{"formula": "rhombohedral SrReF6 (strontium rhenium fluoride)", "sg": "R-3m", "case": "at the lattice parameters of BaReF6", "xc": "r2SCAN", "max. atomic spin moment m_s [Bohr magnetons]": 1.786}
{"formula": "tetragonal Rb2VCl2Br4", "sg": "I4/mmm", "case": "++− spin pattern", "xc": "rMS-RPBEl", "max. atomic spin moment m_s [Bohr magnetons]": 1.062, "ΔE vs. the state converged from a ferromagnetic initial guess [meV per V atom]": 0.023}
{"formula": "VAu3", "sg": "Pm-3m", "xc": "PBEsol", "max. atomic spin moment m_s [Bohr magnetons]": 2.481}
{"formula": "MnO", "sg": "Cm", "case": "at 8 GPa", "expt.": "MnO (Fm-3m) at ambient pressure: ordered moment = 4.892 μB (for Mn, bulk)", "xc": "r2SCAN", "max. atomic spin moment m_s [Bohr magnetons]": 4.276}
{"formula": "trigonal Ca2MnI6 (calcium manganese iodide)", "sg": "P-31m", "case": "0.5 GPa", "xc": "r2SCAN+rVV10", "max. atomic spin moment m_s [Bohr magnetons]": 4.480}
{"formula": "tetragonal MnLi2SiTe4", "sg": "I-42m", "xc": "r2SCANh", "max. atomic spin moment m_s [Bohr magnetons]": 4.415}
{"formula": "monoclinic CsCrV2O7 (cesium chromium vanadium oxide)", "sg": "P2/c", "xc": "PBE+U", "max. atomic spin moment m_s [Bohr magnetons]": 2.920}
{"formula": "RbErS2", "sg": "R-3m", "case": "+1% uniaxial strain along [1-100]", "xc": "PBEsol", "max. atomic spin moment m_s [Bohr magnetons]": 2.752, "E(ε) − E(0) [meV per atom]": -30.82, "tension-positive uniaxial stress [GPa]": 0.704}
{"formula": "A15 vanadium-gallium", "xc": "WC", "remark": "doubtful", "max. atomic spin moment m_s [Bohr magnetons]": 0.006}
{"formula": "Sr2NiTeO6", "sg": "I4/m", "xc": "HSE06", "remark": "not the ground state", "max. atomic spin moment m_s [Bohr magnetons]": 1.750}
{"formula": "monoclinic HgMnSSe", "sg": "Cm", "case": "at the lattice parameters of HgZnSSe", "xc": "r2SCAN", "max. atomic spin moment m_s [Bohr magnetons]": 4.395}
{"formula": "MnTiF6", "sg": "Fm-3m", "case": "-1.5% biaxial strain in the (111) plane, other dimensions held", "xc": "PBEsol", "max. atomic spin moment m_s [Bohr magnetons]": 4.497, "magnetocrystalline anisotropy energy (positive for an easy axis) [meV per atom]": 0.000, "E_MCA/V (easy axis positive) [MJ/m³]": 0.002, "mean biaxial stress (tension positive) [GPa]": -2.824}
{"formula": "tetragonal Pr2Zr2O5S2", "sg": "I4/mmm", "case": "+3% (001) biaxial strain", "xc": "MS-PBEl", "max. atomic spin moment m_s [Bohr magnetons]": 1.905, "E(ε) − E(0) [meV per atom]": 18.55, "mean biaxial stress (tension positive) [GPa]": 5.668}
{"formula": "monoclinic C8H28F10N4O2Ti2", "sg": "P2_1/c", "xc": "PBEsol+U", "remark": "not the ground state", "max. atomic spin moment m_s [Bohr magnetons]": 0.000}
{"formula": "tetragonal CsK2RhO2 (cesium potassium rhodium oxide)", "sg": "I4/mmm", "case": "+3% (001) biaxial strain", "xc": "LDA", "max. atomic spin moment m_s [Bohr magnetons]": 1.279}
{"formula": "tetragonal Cr2Co3 intermetallic", "sg": "I4/mmm", "xc": "r2SCAN", "remark": "doubtful", "max. atomic spin moment m_s [Bohr magnetons]": 1.628}
{"formula": "CsOsF6", "sg": "R-3m", "xc": "PBE0", "max. atomic spin moment m_s [Bohr magnetons]": 1.510}
{"formula": "orthorhombic FeWO4Cl", "sg": "Pmmn", "case": "90-degree spiral spin configuration", "xc": "LDA+U", "max. atomic spin moment m_s [Bohr magnetons]": 3.830, "relative energy ΔE (FM start = 0) [meV per Fe atom]": -6.645}
{"formula": "wolframite-type nickel(II) molybdate", "sg": "P2/c", "expt.": "NiMoO4 (C2/m): ordered moment = 1.45 μB (for Ni, 1.5 K, neutron powder diffraction)", "xc": "PBEsol", "max. atomic spin moment m_s [Bohr magnetons]": 1.456}
{"formula": "NiO", "sg": "Fm-3m", "case": "spins alternating (111) planes", "expt.": "NiO (rock salt, Fm-3m): ordered moment = 1.8 μB (for Ni, approximate)", "xc": "LDA", "max. atomic spin moment m_s [Bohr magnetons]": 1.087}
{"formula": "rhombohedral Mg2MnBr6 (magnesium manganese bromide)", "sg": "R-3", "xc": "HLE17", "max. atomic spin moment m_s [Bohr magnetons]": 4.595}
{"formula": "hexagonal Mn3N (manganese nitride)", "sg": "P6_322", "xc": "HSE06", "max. atomic spin moment m_s [Bohr magnetons]": 3.464}
{"formula": "V2OH2F2", "sg": "C2/c", "case": "+1.2% shear strain between [010] and [001]", "xc": "PBEsol", "max. atomic spin moment m_s [Bohr magnetons]": 1.484, "E(ε) − E(0) [meV per atom]": 0.277, "shear stress component [GPa]": 0.692}
{"formula": "trigonal SrRuTeO6", "sg": "P312", "xc": "LDA", "max. atomic spin moment m_s [Bohr magnetons]": 1.399}
{"formula": "Mg2MnIBr5", "sg": "Cm", "case": "spins alternating (001) planes", "xc": "r2SCAN", "max. atomic spin moment m_s [Bohr magnetons]": 4.594}
{"formula": "MoO2", "sg": "Fm-3m", "xc": "PBEsol", "max. atomic spin moment m_s [Bohr magnetons]": 1.784, "energy difference ΔE with respect to the Pa-3 phase [meV per atom]": -15.01}
{"formula": "trigonal TlNiAlF6 (thallium nickel aluminum fluoride)", "sg": "P312", "case": "+1.2% (0001) biaxial strain", "xc": "mTASK", "max. atomic spin moment m_s [Bohr magnetons]": 1.824}
{"formula": "trigonal Cs2NaMnH6 (cesium sodium manganese hydride)", "sg": "P-3m1", "case": "+1.5% (0001) biaxial strain", "xc": "HSE06", "max. atomic spin moment m_s [Bohr magnetons]": 2.141}
{"formula": "Mg2ZrMnN4", "sg": "P2/m", "case": "on the lattice of Mg2ZrTiN4", "xc": "LAK", "max. atomic spin moment m_s [Bohr magnetons]": 3.077}
{"formula": "trigonal SrCoAlO6 (strontium cobalt aluminum oxide)", "sg": "P-31c", "case": "at the lattice parameters of SrCoGaO6", "xc": "HSE06", "max. atomic spin moment m_s [Bohr magnetons]": 0.548}
{"formula": "tetragonal Cs2CrClBr5", "sg": "I4mm", "case": "+1.2% (001) biaxial strain", "xc": "HSE06", "max. atomic spin moment m_s [Bohr magnetons]": 3.029}
{"formula": "triclinic C12H10CuN12", "sg": "P-1", "case": "+1.5% (001) biaxial strain", "xc": "LDA", "max. atomic spin moment m_s [Bohr magnetons]": 0.549}